First-principles data

Crystal; Space group; System; experiment; Theory; Remark; Maximum zone-center phonon frequency (no LO-TO splitting) [cm^-1]
FeSi2; Fm-3m; +0.5% (111) biaxial strain; -; DFT (PBEsol); without LO-TO splitting; 325
FeV4; I4/m; at p = 6 GPa; -; MACE-MPA-0 (machine-learned potential); without LO-TO splitting; 293
AgCsI2; P4/nmm; in the unit cell of CsAgBr2; -; DFT (PBEsol); without LO-TO splitting; 173
Cd2TaTi; P4/mmm; -; -; MACE-MPA-0 (machine-learned potential); without LO-TO splitting; 197
FeHfIrZn; F-43m; -; -; MACE-MPA-0 (machine-learned potential); without LO-TO splitting; 178
GeSi2; Imma; at 4 GPa; -; DFT (r2SCAN); without LO-TO splitting; 528
Tl3VSe4; I-43m; +4.5% biaxial strain in the (111) plane; unstrained Tl3VSe4 (I-43m): highest zone-centre phonon 366 cm⁻¹ (at 300 K, by Raman spectroscopy); DFT (PBEsol); without LO-TO splitting; 371
Ba2IrO4; I4/mmm; -0.5% (110) biaxial strain; -; hybrid DFT (HSE06); without LO-TO splitting; 590
B2BaMgS6Sr; Cm; -2% (100) biaxial strain; -; DFT (PBEsol); without LO-TO splitting; 872
Al2SSe2; Imm2; -; -; DFT (PBEsol); without LO-TO splitting; 477
HfPdRhSn; F-43m; in the unit cell of HfRhNiSn; -; hybrid DFT (HSE06); without LO-TO splitting; 181
KS2Sb; P-3m1; -; -; HISS; without LO-TO splitting; 266
B2Ba3O12Sn3; P-62m; in the unit cell of Ba3B2Ti3O12; -; DFT (r2SCAN); without LO-TO splitting; 1403
Sc4In2YN7; R3m; -; -; DFT (r2SCAN); without LO-TO splitting; 638
GaAl3N3As; Cm; -; -; DFT (PBEsol); without LO-TO splitting; 636
ordered Zr0.5Ti1.5N; Imma; -; -; DFT (PBEsol); without LO-TO splitting; 637